DFT results

Formula; Space group; Method; Isotropic shear modulus [GPa]; Isotropic Young's modulus [GPa]; Poisson's ratio (polycrystalline average); Elastic modulus C11 [GPa]; Elastic modulus C12 [GPa]; Elastic modulus C13 [GPa]; experiment
cubic europium hexaboride; Pm3̄m, no. 221; BEEF-vdW; 107; 260; 0.211; 428; 10.6; 10.6; C11 = 415 GPa (single crystal, 200 K, ultrasonic), C12 = 42 GPa (single crystal, 200 K, ultrasonic)
tetragonal lutetium nickel borocarbide; I4/mmm, no. 139; vdW-DF-cx; 77.0; 205; 0.331; 289; 174; 142; C11 = 293.9 GPa (77 K, ultrasonic phase method), C12 = 163.4 GPa (77 K, ultrasonic phase method)